Calculated properties

rVV10 run on GaSb3STe5 (space group R3m), at 4 GPa (remark: without LO-TO splitting) finished: highest Γ-point phonon frequency = 212 1/cm
HSE06+D3 run on cubic NO2 (space group No. 204), pressure: 3 GPa (remark: without LO-TO splitting) finished: highest Γ-point phonon frequency = 1951 1/cm [measured: NO2 (Im-3) at ambient pressure: highest zone-centre phonon = 1724 cm⁻¹ (Raman)]
GGA-PBEsol run on hexagonal GaNiSc (space group No. 194) (remark: without LO-TO splitting) finished: highest Γ-point phonon frequency = 284 1/cm
HSE06 hybrid DFT run on monoclinic Ga2Cu2Se3Te (space group No. 5), sheared by +1.2% between the [100] and [010] axes (remark: without LO-TO splitting) finished: highest Γ-point phonon frequency = 243 1/cm
PET-OMat-S (machine-learned potential) run on Sr2Mg2HfScAu4 (space group C222) (remark: without LO-TO splitting) finished: highest Γ-point phonon frequency = 262 1/cm
GGA-PBEsol run on tetragonal CrSi2 (space group No. 123) (remark: not the ground state; without LO-TO splitting) finished: highest Γ-point phonon frequency = 460 1/cm [measured: CrSi2 (P6222): highest zone-centre phonon = 456 cm⁻¹ (the highest Raman-active mode, at 295 K, by Raman spectroscopy, on a single crystal)]
PBEsol+U run on rhombohedral TiSrF6 (space group No. 166) (remark: without LO-TO splitting) finished: highest Γ-point phonon frequency = 614 1/cm
GGA-PBEsol run on tetragonal ZrHf3O8 (space group No. 115), (100) plane strained biaxially by -0.75% (remark: without LO-TO splitting) finished: highest Γ-point phonon frequency = 663 1/cm
r2SCAN meta-GGA run on chalcopyrite CdSnAs2 (space group I-42d), +1.6% biaxial strain in the (110) plane (remark: without LO-TO splitting) finished: highest Γ-point phonon frequency = 220 1/cm
GGA-PBEsol run on orthorhombic AlInSb2 (space group No. 59) (remark: without LO-TO splitting) finished: highest Γ-point phonon frequency = 225 1/cm
HSE06 hybrid DFT run on K2NiF4-type Ca2SiO4 (space group I4/mmm), +1.5% shear strain between [001] and [100] (remark: without LO-TO splitting) finished: highest Γ-point phonon frequency = 741 1/cm
GGA-PBEsol run on Y2S3 (space group C2/m) (remark: without LO-TO splitting) finished: highest Γ-point phonon frequency = 308 1/cm
HSE06 hybrid DFT run on C40 TaGe2, pressure: 10 GPa (remark: without LO-TO splitting) finished: highest Γ-point phonon frequency = 278 1/cm
PET-MAD-S 1.6 (machine-learned potential) run on rhombohedral Zn3Cd4S5Te2 (space group No. 160) (remark: without LO-TO splitting) finished: highest Γ-point phonon frequency = 323 1/cm
r2SCAN meta-GGA run on LiNbO3-type TaLiO3, ε_[0001] = +1.5%, uniaxial (remark: without LO-TO splitting) finished: highest Γ-point phonon frequency = 911 1/cm
rev-vdW-DF2 run on antiperovskite Ca3SnO (space group Pm-3m) (remark: without LO-TO splitting) finished: highest Γ-point phonon frequency = 322 1/cm
SOGGA run on rhombohedral Rh (space group No. 166) (remark: without LO-TO splitting) finished: highest Γ-point phonon frequency = 242 1/cm
PET-OMAD-S+D3(BJ) (machine-learned potential) run on monoclinic H4SnP2F2 (space group No. 12), (001) plane strained biaxially by -2% (remark: without LO-TO splitting) finished: highest Γ-point phonon frequency = 2406 1/cm
GGA-PBEsol run on tetragonal InPt6Sc (space group No. 123) (remark: without LO-TO splitting) finished: highest Γ-point phonon frequency = 259 1/cm
r2SCAN meta-GGA run on BaZrN2 (space group P4/nmm), at 8 GPa (remark: without LO-TO splitting) finished: highest Γ-point phonon frequency = 751 1/cm
rVV10 run on rhombohedral CGa4Cl6O (space group No. 160) (remark: without LO-TO splitting) finished: highest Γ-point phonon frequency = 2115 1/cm
HSE06 hybrid DFT run on orthorhombic Zn2Hg2MgS5 (space group No. 44) (remark: without LO-TO splitting) finished: highest Γ-point phonon frequency = 381 1/cm
GGA-PBEsol run on tetragonal CuIr (space group No. 141) (remark: without LO-TO splitting) finished: highest Γ-point phonon frequency = 233 1/cm
MACE-MPA-0 (machine-learned potential) run on TiTe2 (space group Fd-3m) (remark: without LO-TO splitting) finished: highest Γ-point phonon frequency = 226 1/cm